Formula & Space group & System & Functional & Remark & Result & experiment \\
\hline
GaBSb2 & P-6m2 & - & r²SCAN+rVV10 & - & volume 27.9 Å^3/atom & - \\
TaCoNi2Al2 & Amm2 & - & DFT-PBEsol & - & calculated density 9.040 g/cm³; ⟨dNN⟩ 2.488 Å; unit-cell parameter a 2.750 Å; unit-cell parameter b 4.301 Å; lattice parameter c 12.77 Å; average Ta-site bond length (14 nearest neighbors) 2.727 Å & - \\
SrGd2Pd6P6 & Immm & - & PBE+U & - & largest atomic spin magnetic moment 6.900 μ_B & - \\
WMoS3Se & P3m1 & - & PBE+D3(BJ) & - & electron band mass 0.53 m0 & - \\
RbAgNiF5 & Imma & - & DFT-r2SCAN & - & net magnetic moment μ 0.12 μ_B/atom & - \\
Sn3ZrSe8 & P-3m1 & - & MACE-MPA-0+D3(BJ) (machine-learned potential) & - & incompressibility 26 GPa & - \\
CaZn2P2 & P-3m1 & -1% biaxial strain in the (0001) plane & DFT-PBEsol & doubtful & εs 18.8 & - \\
Ga3AlSbAs3 & Cm & - & GFN1-xTB (tight binding) & without LO-TO splitting & top zone-centre optical mode 316 cm⁻¹ & - \\
Mn2Ni4PbGa & R-3m & - & MACE-MPA-0 (machine-learned potential) & without LO-TO splitting & top zone-centre optical mode 238 cm⁻¹ & - \\
A15 Nb3Pt & - & +3% biaxial strain in the (111) plane & PET-OMAD-S (machine-learned potential) & - & volume 17.3 Å^3/atom & unstrained Nb3Pt (Pm-3n): volume 17.16 Å³/atom (diffraction) \\
In2AlSb3 & Imm2 & on the lattice of Ga2AlSb3 & DFT-PBEsol & without LO-TO splitting & top zone-centre optical mode 353 cm⁻¹ & - \\
K2CoNiF6 & P4/mmm & - & MACE-MPA-0 (machine-learned potential) & - & polycrystalline shear modulus in the Voigt-Reuss-Hill approximation 33.93 GPa; E_Hill 85.88 GPa; elastic stiffness c11 108.1 GPa; elastic stiffness c12 37.99 GPa; elastic stiffness c13 37.53 GPa; elastic stiffness c33 107.5 GPa & - \\
TiNbMo4 & P2/m & - & DFT-r2SCAN & - & volume 16.0 Å^3/atom & - \\
SrSi6N8 & Imm2 & -3% uniaxial strain along [001] & DFT-PBEsol & - & electron band mass 1.81 m0 & - \\
Te2SeO9 & P-3m1 & at 4 GPa & DFT-PBE & - & dilatation ΔV/V -3.047 % & - \\
KHV2O6 & R3 & - & PET-MAD-S 1.6+D3(BJ) (machine-learned potential) & - & wavenumber of the lowest-lying optical phonon at the Brillouin zone centre (negative if imaginary) -1479 cm⁻¹ & - \\
RuAu4 & R-3m & -0.75% biaxial strain in the (0001) plane & DFT-PBE & - & DOS within ~0.2 eV of EF 0.683 states/eV per atom; near-EF spin polarization 5.34 %; largest atomic spin magnetic moment 0.878 μ_B; average in-plane stress (tensile positive) -1.872 GPa & - \\
Ga3AlP4 & R3m & +2.4% biaxial strain in the (0001) plane & revTPSS & - & calculated band gap Eg 1.26 eV & - \\
Ga5PAs4 & I-4m2 & - & GFN1-xTB (tight binding) & - & elastic stiffness c44 38.71 GPa; Poisson's ratio (Hill) 0.276; empirically estimated Vickers hardness 4.645 GPa; longitudinal wave velocity of the polycrystalline aggregate 4.572 km s⁻¹; vt (polycrystal) 2.542 km s⁻¹; Debye temperature derived from elastic moduli 293.4 K & - \\
VC & P-6m2 & +1% biaxial strain in the (0001) plane & MACE-MPA-0 (machine-learned potential) & - & E_strained − E_unstrained 2.975 meV atom⁻¹; average in-plane stress (tensile positive) 5.007 GPa & - \\
Pb2GaSbO6 & P4/mmm & - & DFT (LDA) & - & elastic stiffness c33 285.3 GPa; elastic stiffness c44 93.64 GPa; Poisson's ratio (Hill) 0.257; longitudinal wave velocity of the polycrystalline aggregate 5.706 km s⁻¹; vt (polycrystal) 3.265 km s⁻¹; Debye temperature derived from elastic moduli 467.1 K & - \\
CrFeCN & P3m1 & -2.4% biaxial strain in the (0001) plane & DFT-r2SCAN & - & net magnetic moment μ 0.79 μ_B/atom & - \\
SnSi4Ge5 & I-4m2 & - & DFT-PBEsol & - & unit-cell parameter a 3.994 Å; lattice parameter c 28.26 Å; calculated density 4.378 g/cm³; ⟨dNN⟩ 2.429 Å; distance from germanium to the closest atom in its first coordination shell 2.406 Å; d_max from Ge to its first coordination shell 2.582 Å & - \\
CsCl-type ThBi & - & - & DFT-PBEsol & - & incompressibility 82 GPa & - \\
epsilon-CoSi & - & -1.5% uniaxial strain along [110] & PET-MAD-S 1.6 (machine-learned potential) & - & volume 10.4 Å^3/atom & - \\
CuC6 & P6/mmm & - & DFT-r2SCAN & - & volume 9.1 Å^3/atom & - \\
Nb3CN2 & C2/m & -0.75% biaxial strain in the (001) plane & PET-OMAD-S (machine-learned potential) & - & volume 10.6 Å^3/atom & - \\
InMnO3 & P63/mmc & -2.4% biaxial strain in the (0001) plane & DFT-HSE06 & not the ground state & calculated band gap Eg 0.00 eV & - \\
CdZnO2 & Pmn21 & - & MACE-MPA-0 (machine-learned potential) & - & formation enthalpy -1.34 eV per atom & - \\
HfNbN2 & Imma & - & DFT-r2SCAN & - & formation enthalpy -1.60 eV per atom & - \\
In3AlO6 & R3 & -2.4% biaxial strain in the (0001) plane & DFT-PBEsol & - & unit-cell parameter a 5.205 Å; lattice parameter c 14.39 Å; calculated density 6.900 g/cm³; ⟨dNN⟩ 1.974 Å; distance from oxygen to the closest atom in its first coordination shell 1.895 Å; d_max from O to its first coordination shell 2.264 Å & - \\
trigonal In2S3 & P-3m1 & - & DFT (LDA) & - & volume 21.7 Å^3/atom & In2S3 (R-3c): volume 21.83 Å³/atom (diffraction) \\